Calculated properties

PBE run on costibite (cobalt antimony sulfide), (100) facet, 3.6 Å thick finished: calculated direct band gap = 0.260 eV [measured: CoSbS (Pbca): band gap 0.69 eV (undoped, from high-temperature resistivity, Arrhenius fit of resistivity)]
HSE06@PBE run on (010) Cd4SSe3 surface (#8), 8.7 Å thick finished: calculated direct band gap = 2.327 eV
PBE0@PBE run on Sn2PtS2Se4 (Cm) finished: calculated direct band gap = 2.130 eV
HSE06 run on (10-10) 4H-silicon carbide surface, 10.7 Å film with H-terminated surfaces finished: calculated direct band gap = 3.572 eV [measured: bulk SiC (3C, F-43m): smallest direct gap 6.0 eV (298 K)]
HSE06@PBE run on boron nitride (#187), nanosheet, N = 2 layers finished: calculated direct band gap = 5.931 eV [measured: BN (hexagonal layered, P63/mmc): smallest direct gap 6.36 eV (film, 300 K, photocurrent excitation spectroscopy)]
HSE06@PBE run on (11-20) GaAl2PAs2 surface (#156), 7.9 Å thick finished: calculated direct band gap = 2.112 eV
LDA run on Bi2Sb2STe5 (#6), nanosheet, N = 2 layers finished: calculated direct band gap = 0.447 eV
HSE06 run on Cd3S2Se (#44) finished: calculated direct band gap = 1.854 eV
HSE06@PBE run on 3R-molybdenum diselenide finished: calculated direct band gap = 1.816 eV [measured: MoSe2 (P63/mmc): smallest direct gap 1.47 eV (single crystal, optical absorption)]
PBE run on (100) baddeleyite-type titanium dioxide surface, 14.1 Å thick finished: calculated direct band gap = 2.271 eV [measured: bulk TiO2 (anatase, I41/amd): smallest direct gap 3.5 eV]
PBE0@PBE run on (110) silica surface (#82), 12.5 Å thick finished: calculated direct band gap = 6.348 eV [measured: bulk SiO2 (P42/mnm): optical gap 8.75 eV (single crystal, 290 K, optical absorption threshold)]
HSE06@PBE run on In4Se3S (#12), nanosheet, thickness 1 layer finished: calculated direct band gap = 2.514 eV
PBE run on zinc oxide, thin (10-10)-oriented layer, around 11 Å in thickness finished: calculated direct band gap = 0.894 eV
HSE06@PBE run on WMoSe4 (#51), nanosheet, N = 2 layers finished: calculated direct band gap = 1.757 eV [measured: bulk WMoSe4 (alloy, P63/mmc): smallest direct gap 1.56 eV (optical absorption at room temperature)]
LDA run on InGaN2 (P3m1) finished: calculated direct band gap = 0.450 eV [measured: In0.5Ga0.5N (alloy, wurtzite, P63mc): band gap 1.75 eV (film, 295 K, optical absorption)]
HSE06@PBE run on InGaSe2 (#186), nanosheet, thickness 1 layer finished: calculated direct band gap = 2.462 eV